When hexagonal PtS2 (P63mc) is calculated with HSE06+D3(BJ), the calculated smallest direct gap is 1.917 eV.
When CsNaCdO2 (C2/m) is calculated with B3LYP, the calculated smallest direct gap is 2.900 eV.
We ran hybrid DFT (HSE06) on monoclinic CaMnSe2O8 (C2/m) (in the CaMnS2O8 lattice) and found that its magnetic moment is 0.42 μB/atom.
When rhombohedral Hg3ZnTe4 (R3m) is calculated with Stillinger-Weber (force field), the lowest optical phonon at the zone centre (negative if imaginary) is 25.82 cm⁻¹.
We ran DFT-PBEsol on tetragonal V2CuGa (P4/mmm) and found that its lowest optical phonon at the zone centre (negative if imaginary) is 184.7 cm⁻¹, its resistivity from phonons at 300 K (in the basal plane) is 14.22 μΩ cm, its resistivity from phonons at 300 K (along c) is 35.44 μΩ cm, its electron-phonon coupling constant λ is 0.401 and its electrons' mean free path at 300 K is 5.101 nm.
When rhombohedral MnSnF6 (R-3) is calculated with hybrid DFT (HSE06) (remark: not the ground state), the largest spin moment on one atom is 4.657 μB.
When rhombohedral TlSbTe2 (R3m) is calculated with BLYP, the volume is 39.6 Å³/atom. Measurements on TlSbTe2 (R-3m) find a volume of 32.93 Å³/atom (diffraction).
We ran DFT (r2SCAN) on orthorhombic Mg3CdO4 (Pmmm) and found that its density is 4.976 g/cm³, its mean distance to the nearest neighbour is 2.119 Å, its lattice constant a is 3.057 Å, its lattice constant b is 4.385 Å, its lattice constant c is 6.208 Å and its mean distance from the Cd site to its 6 nearest neighbours is 2.267 Å.
When cubic Cu6SiO8 (F-43m) is calculated with PBEsol+SOC, the density of states within about 0.4 eV of the Fermi level is 0.554 states/eV per atom, the largest spin moment on one atom is 0.454 μB and the largest orbital moment on one atom, in size is 0.068 μB.
When V2Zn5Pt (C222) is calculated with WC, the magnetic moment is 0.43 μB/atom.
We ran PET-OMat-S (machine-learned potential) on In4P3Sb (Pmm2) and found that its elastic Debye temperature is 255.9 K.
When orthorhombic BaPtInSn2 (Imm2) (+1.6% equibiaxial strain in (001), other strain components zero) is calculated with DFT (r2SCAN) (remark: without LO-TO splitting), the highest zone-center phonon is 161 cm-1.